GGA-PBE run on Ta2N2PCl (Pc), +1% equibiaxial strain in (010) finished: mean density of states in a window of roughly ±0.4 eV centred on E_F = 0.275 states/eV per atom, energy relative to the unstrained structure = 2.301 meV/atom, average in-plane stress (tensile positive) = 2.634 GPa
SevenNet-l3i5 (machine-learned potential) run on Al3PAsSb (P3m1) finished: cell volume per atom = 24.6 Å^3/atom
WC run on rutile vanadium dioxide, alternating spin-up and spin-down (001) planes finished: cell volume per atom = 9.6 Å^3/atom [measured: VO2 (P42/mnm): volume 9.77 Å³/atom (diffraction)]
PET-OMAD-S (machine-learned potential) run on ordered Si0.5Ge0.5 (P63/mmc) finished: lowest optical phonon frequency at Γ (imaginary shown as negative) = 103.1 cm⁻¹
GGA-PBE run on La2CoNi (R3m) finished: a = 4.033 angstrom, c-axis lattice parameter = 22.11 angstrom, theoretical density = 6.327 g/cm3, average nearest-neighbor distance ⟨d_NN⟩ = 2.664 angstrom, shortest Ni–X distance (X in the first shell) = 2.328 angstrom, longest Ni bond length in the first coordination shell = 2.328 angstrom
r²SCAN run on Al5InP6 (P31m) finished: cell volume per atom = 21.3 Å^3/atom
r²SCAN run on Ga4TeSeS2, atomically thin sheet, biaxial strain ε_∥ = +1% (remark: doubtful) finished: ionization energy = 5.96 eV
SevenNet-l3i5 (machine-learned potential) run on Ti2Ga2SnGe (P4mm), -0.5% uniaxial strain along [110] finished: energy relative to the unstrained structure = 0.122 meV/atom, uniaxial stress (tension positive) = -0.436 GPa
GGA-PBE run on ordered HgTe0.5S0.5 (P-4m2) finished: cell volume per atom = 31.8 Å^3/atom
r²SCAN run on WNbCN (Pm) finished: E_f = -0.41 eV/atom
GGA-PBEsol run on ordered CoGe0.5Si0.5 (P21), -1% equibiaxial strain in (001) finished: energy relative to the unstrained structure = 2.761 meV/atom, average in-plane stress (tensile positive) = -3.749 GPa
GGA-PBEsol run on aluminum niobate (P-4m2) (remark: doubtful) finished: harmonic mean of the directional hole effective masses = 1.036 mₑ
PET-OMat-S (machine-learned potential) run on ordered Hf0.25Zr0.75O2 (I-42m), +1.5% equibiaxial strain in (110) finished: energy relative to the unstrained structure = 3.627 meV/atom, average in-plane stress (tensile positive) = 3.011 GPa
HSE06@PBE run on bismuth telluride, atomically thin sheet, biaxial strain ε_∥ = -1% finished: calculated energy gap = 1.47 eV
DFT-LDA run on Cu3Au-type MnPt3, at 6 gigapascals finished: mean density of states in a window of roughly ±0.2 eV centred on E_F = 0.903 states/eV per atom, average v_F = 3.741 10⁵ m/s, spin polarisation near the Fermi level = 34.19 %, highest spin magnetic moment among all atomic sites = 3.626 μ_B [measured: MnPt3 (Cu3Au type, Pm-3m) at ambient pressure: ordered moment 3.64 μB (for Mn)]
SevenNet-l3i5 (machine-learned potential) run on ZrMoN2 (P-6m2) finished: cell volume per atom = 11.3 Å^3/atom